Mn$_{3}$Sn (#194)
functional: B3LYP
mean atomic volume: 18.7 Å3/atom
experiment: volume 15.77 Å³/atom (diffraction)

cubic Cs$_{2}$KMnF$_{6}$
functional: HSE06+D3
mean atomic volume: 18.2 Å3/atom

monoclinic CsH$_{2}$PO$_{4}$ (#11)
functional: SCAN
mean atomic volume: 14.3 Å3/atom
experiment: volume 14.67 Å³/atom (diffraction)

NaBrO₃ (P2₁3, cubic)
functional: revPBE
mean atomic volume: 17.4 Å3/atom
experiment: volume 15.09 Å³/atom (diffraction)

ThO$_{2}$ (#225)
functional: PET-OMat (a learned potential that was trained on PBE), at its own relaxed structure and not DFT's
mean atomic volume: 14.8 Å3/atom
experiment: volume 14.57 Å³/atom (diffraction)

H$_{3}$PO$_{4}$ (#14)
functional: RPBE
remark: it relaxed far from the starting structure
mean atomic volume: 13.0 Å3/atom
experiment: volume 10.04 Å³/atom (295 K, diffraction)

RuGa$_{2}$ (#70)
functional: SCAN
mean atomic volume: 13.8 Å3/atom

TlPbI$_{3}$ (#63)
functional: revPBE+D3
remark: D3 may have made this false
mean atomic volume: 42.3 Å3/atom
experiment: volume 40.81 Å³/atom (diffraction)